DFT results

Crystal  Symmetry  Case  Method  Remark  ω_max(Γ) [cm-1]  expt.
ordered Ba0.5Ca0.5ZnGa  P-3m1  -  DFT (PBEsol)  without LO-TO splitting  219  -
ordered NaMgAs0.5Sb0.5  P4mm  -  optPBE-vdW  without LO-TO splitting  288  -
In2AlGaSe4  I-42m  -  DFT (PBEsol)  without LO-TO splitting  382  -
delafossite AgAlO2  R-3m  -0.8% biaxial strain in the (0001) plane  DFT (PBEsol)  without LO-TO splitting  701  unstrained AgAlO2 (3-layer polytype, R-3m): highest zone-centre phonon 711 cm⁻¹ (powder, Raman)